triclinic Ti3GeN4O2 (P1, triclinic)
functional: DFT-PBEsol
volume per atom: 15.8 A^3/atom

MgAgGaTe3 (Cm)
functional: HLE16
calculated lowest direct bandgap: 0.846 eV

trigonal In2AlP3 (P-3m1, trigonal), -3% biaxial strain in the (0001) plane, other dimensions held
functional: DFT-r2SCAN
c-axis resistivity–mean free path product: 13.99 10⁻¹⁶ Ω m²
strain energy Es: 24.67 meV/atom
average in-plane stress (σxx + σyy)/2 (tensile > 0): -7.414 GPa

CsCl-type FeSi, +2% biaxial strain in the (110) plane, other dimensions held
functional: DFT-r2SCAN
remark: without LO-TO splitting
highest optical phonon frequency at Γ: 327 cm-1
experiment: unstrained FeSi (cubic B20, P213): highest zone-centre phonon 436 cm⁻¹ (Raman scattering)